{"formula": "ordered AlP0.5Sb0.5", "sg": "Pmc2_1, orthorhombic", "xc": "N12", "computed widest DOS gap near the Fermi level EF [eV]": 0.926, "computed highest occupied to lowest unoccupied eigenvalue gap [eV]": 0.926}
{"formula": "LaRuSbO6", "sg": "P312", "case": "Fe substituting for Ru, 1 in 6", "xc": "hybrid DFT (HSE06)", "computed widest DOS gap near the Fermi level EF [eV]": 0.710, "computed highest occupied to lowest unoccupied eigenvalue gap [eV]": 0.000, "net spin magnetic moment per cell [μB]": 16, "highest spin moment of any atom [μB]": 4.193}
{"formula": "Al2InSc2N5", "sg": "Imm2, orthorhombic", "xc": "DD-r²SCANH+SOC", "computed widest DOS gap near the Fermi level EF [eV]": 2.809, "computed highest occupied to lowest unoccupied eigenvalue gap [eV]": 2.809}
{"formula": "LiNbO3-type zinc metastannate", "sg": "R3c, rhombohedral", "case": "Te_{Zn} defect, site fraction 1/8", "xc": "DD-RSH-CAM", "computed widest DOS gap near the Fermi level EF [eV]": 1.870, "computed highest occupied to lowest unoccupied eigenvalue gap [eV]": 0.000, "expt.": "undoped ZnSnO3 (R3c): band gap = 3.4 eV"}
{"formula": "C40 chromium disilicide", "sg": "P6_222, hexagonal", "case": "Cd_{Si} defect, 2.08% Cd-doped", "xc": "hybrid DFT (HSE06)", "computed widest DOS gap near the Fermi level EF [eV]": 1.109, "computed highest occupied to lowest unoccupied eigenvalue gap [eV]": 0.000, "expt.": "undoped CrSi2 (P6222): band gap = 0.35 eV"}
{"formula": "Ruddlesden-Popper Ni2K3F7", "case": "neutral v_{F} defect (site 2 of 3), 24 atoms per supercell", "xc": "hybrid DFT (HSE06)", "remark": "not the ground state", "computed widest DOS gap near the Fermi level EF [eV]": 1.802, "computed highest occupied to lowest unoccupied eigenvalue gap [eV]": 1.802, "net spin magnetic moment per cell [μB]": 7, "highest spin moment of any atom [μB]": 1.812}
{"formula": "Ca3Na6Ge3Se2Br16", "sg": "P1, triclinic", "case": "widely separated impurity pair", "xc": "hybrid DFT (HSE06)", "computed widest DOS gap near the Fermi level EF [eV]": 2.477, "computed highest occupied to lowest unoccupied eigenvalue gap [eV]": 2.477, "binding energy Eb of the defect pair (negative for attraction) [eV]": -0.438}
{"formula": "FrAgGeF6", "sg": "P312", "xc": "hybrid DFT (HSE06)", "computed widest DOS gap near the Fermi level EF [eV]": 4.911, "computed highest occupied to lowest unoccupied eigenvalue gap [eV]": 4.911}